First-principles data

When Heusler Ni2MnSn in Fm-3m is calculated with TPSS, the net magnetic moment μ is 1.01 μB/atom. In experiments on it, the saturation moment per atom is 1.012 μB (saturation magnetisation).

We ran GGA-PBE on Fe2Co in Fmmm (under biaxial strain of -3% in the (001) plane) and found that its net magnetic moment μ is 2.26 μB/atom.

We ran r²SCAN on ZnMn in Pm-3m and found that its net magnetic moment μ is 1.89 μB/atom.

We ran GGA-PBE on TaFeBa2O6 in P4/mmm (remark: not the ground state) and found that its net magnetic moment μ is 0.41 μB/atom.

When Mn4BaO8 in I4/m is calculated with PBE+U, the net magnetic moment μ is 1.08 μB/atom.

We ran r²SCAN on MnCuCaF6 in P-31c and found that its net magnetic moment μ is 0.44 μB/atom.

We ran GGA-PBE on infinite-layer FeSrO2 in P4/mmm and found that its net magnetic moment μ is 0.80 μB/atom.

When a freestanding sheet of MoSTe (in the unit cell of HfSTe) is calculated with DFT-LDA, the net magnetic moment μ is 0.00 μB/atom.

When Zn2Co3Fe3C2 in P4mm is calculated with GGA-PBE, the net magnetic moment μ is 0.52 μB/atom.

We ran GGA-PBEsol on PdPtCo2 in Cmmm (ferromagnetically ordered) and found that its net magnetic moment μ is 1.17 μB/atom.

When MnRh2Lu in Fm-3m (on the lattice of MnRh2Ti) is calculated with GGA-PBE, the net magnetic moment μ is 1.07 μB/atom.

When a sheet of CrAsS4 (+2.25% biaxial strain in its plane) is calculated with LDA+U (remark: not the ground state), the net magnetic moment μ is 0.50 μB/atom.

We ran PBE+U on FeSnP2O8 in P21/m and found that its net magnetic moment μ is 0.00 μB/atom.

We ran GGA-PBE on Ni2PtCo in P4mm and found that its net magnetic moment μ is 0.85 μB/atom.

We ran GGA-PBE on Sb2TiAlO6 in Pmm2 (under an applied pressure of 2.5 GPa) and found that its net magnetic moment μ is 0.06 μB/atom.

When Ti2MoSe6 in C2/m (in the unit cell of MoSn2Se6) is calculated with HSEsol, the net magnetic moment μ is 0.24 μB/atom.

We ran GGA-PBEsol on BiMn in P6_3/mmc ((0001) in-plane biaxial strain of +2.4%, no out-of-plane cell relaxation) and found that its net magnetic moment μ is 1.71 μB/atom. As measured, unstrained BiMn (NiAs type, P63/mmc) has a saturation moment per atom of 1.98 μB (annealed above 200 C).

We ran GGA-PBE on NiO in Fm-3m (remark: not the ground state; doubtful) and found that its net magnetic moment μ is 0.89 μB/atom.

When β-MnO2 in P4_2/mnm (under biaxial strain of -0.5% in the (001) plane) is calculated with r²SCAN, the net magnetic moment μ is 0.00 μB/atom.

We ran r²SCAN on Na2NiV2O7 in P1 and found that its net magnetic moment μ is 0.17 μB/atom.

When Pr2O2Se in P-3m1 is calculated with HSE06+D3(BJ), the net magnetic moment μ is 0.80 μB/atom.

When CrBaO3 in Pm-3m (in the unit cell of BaMoO3) is calculated with DFT-LDA, the net magnetic moment μ is 0.40 μB/atom.

We ran SCAN on Ni6CoMn in P4/mmm and found that its net magnetic moment μ is 1.24 μB/atom.

When AlFeCo2 in Fm-3m is calculated with GGA-PBEsol, the net magnetic moment μ is 1.23 μB/atom. In experiments on it, the saturation moment per atom is 1.3 μB (Heusler).